Ta2W2O11 (space group R-3m)
functional: HSE06
computed band gap Eg: 4.33 eV

monoclinic Bi3(Se2O5)(SeO3)3F (space group P2_1, No. 4)
functional: r2SCAN
computed band gap Eg: 4.02 eV

rhombohedral Bi3InS6 (space group R3m, No. 160)
functional: G0W0 with spin-orbit coupling
computed band gap Eg: 0.92 eV

monoclinic Ba2Ti3Nb4O18 (space group P2_1/c, No. 14)
functional: r2SCAN
computed band gap Eg: 3.22 eV

tetragonal CaLa2Se4 (space group I-42d, No. 122)
functional: HSE06
computed band gap Eg: 2.58 eV

tetragonal Ag16ZnBe7Ge8S32 (space group I-4, No. 82)
functional: r2SCANh
computed band gap Eg: 2.60 eV

trigonal Ba8Pt8CrTe7O48 (space group P312, No. 149), non-spin-polarized
functional: r2SCANh
computed band gap Eg: 1.56 eV

triclinic Sc7ZrB24O48 (space group P1, No. 1)
functional: HSE06
computed band gap Eg: 1.62 eV

hexagonal Ca2Al3Si (space group P6/mmm, No. 191)
functional: r2SCAN
computed band gap Eg: 0.00 eV

tetragonal HfSiS (space group P4/nmm, No. 129)
functional: r2SCAN+rVV10
computed band gap Eg: 0.00 eV
lab value: band gap 0 eV (PbFCl-type tetragonal, metallic, no gap)

orthorhombic ZnW2O6 (space group Pmn2_1, No. 31)
functional: r2SCAN+U
computed band gap Eg: 0.56 eV

triclinic SrZnB2O5 (space group P-1, No. 2)
functional: HSE06
computed band gap Eg: 5.64 eV